Formula & Symmetry & System & Functional & Remark & Result & measured \\
\hline
BaCo2PAs & I4mm, tetragonal & - & PBEsol & - & total magnetic moment per atom 0.11 μ_B/atom & - \\
Si3C2Ge & Pmm2 & +1.6% biaxial strain in the (010) plane & PET-OMat-S (machine-learned potential) & - & V/N 13.7 Å³/atom & - \\
GeSi3 & P2/m, monoclinic & ε_[100] = -0.5%, uniaxial & Tersoff (force field) & without LO-TO splitting & highest Γ-point phonon frequency 531 cm^-1 & Si0.75Ge0.25 (diamond-type random alloy, Fd-3m): highest zone-centre phonon 502 cm⁻¹ (film, 300 K, Raman scattering) \\
Zr9Ni2P4 & P4/mbm, tetragonal & - & PBE & - & V/N 17.9 Å³/atom & volume 17.74 Å³/atom (296 K, diffraction) \\
Tl2Pb2CrO6 & I4/mmm & - & PBE & - & formation enthalpy -1.02 eV/atom & - \\
Cr3Ge & Pm-3m, cubic & - & PBEsol & - & lattice constant a 3.616 angstrom; density ρ 8.027 g/cm³; average nearest-neighbor distance ⟨dNN⟩ 2.557 angstrom; shortest interatomic distance involving Cr 2.557 angstrom & Cr3Ge (cubic, Pm-3n): density 7.68 g/cm³ (theoretical) \\
FeRu & Pm-3m, cubic & - & PET-OMat-S (machine-learned potential) & - & V/N 13.0 Å³/atom & - \\
SnSiGe2 & Cm, monoclinic & (001) plane strained biaxially by +1% & WC & - & E_strain 2.034 meV atom⁻¹; average in-plane normal stress (+ tensile, − compressive) 1.231 GPa & - \\
ScInAl2Se6 & R3, rhombohedral & - & MACE-MPA-0 (machine-learned potential) & - & V/N 23.1 Å³/atom & - \\
CdZn3O4 & Cm & - & PBEsol & - & V/N 12.8 Å³/atom & - \\
Mg2ZnO3 & P-3m1, trigonal & ε_[0001] = +2%, uniaxial & GW (G0W0@PBE) & - & calculated lowest direct bandgap 4.757 eV & - \\
Ca3Zn6As3BiP2 & P31m, trigonal & ε_[11-20] = -1.6%, uniaxial & PET-OMAD-S+D3(BJ) (machine-learned potential) & - & E_strain 1.682 meV atom⁻¹; uniaxial stress σ (positive in tension) -1.703 GPa & - \\
CsNiCl3 (cesium nickel trichloride) & P6_3/mmc, hexagonal & ε_[0001] = +2.4%, uniaxial & MACE-MPA-0+D3(BJ) (machine-learned potential) & - & V/N 27.2 Å³/atom & unstrained CsNiCl3 (P63/mmc): volume 25.93 Å³/atom (100 K, diffraction) \\
Li2Cr3SeO8 & R-3m, rhombohedral & - & PBE & doubtful & N(E) within ~0.4 eV of EF 0.128 states/eV per atom; spin polarisation near the Fermi level 99.96 % & - \\
4H-silicon carbide & - & under 15 GPa pressure & PBE & - & calculated lowest direct bandgap 3.366 eV & SiC (3C, F-43m) at ambient pressure: smallest direct gap 6.0 eV (298 K) \\
GeSi7 & Pmm2, orthorhombic & - & GFN1-xTB (tight binding) & without LO-TO splitting & highest Γ-point phonon frequency 442 cm^-1 & - \\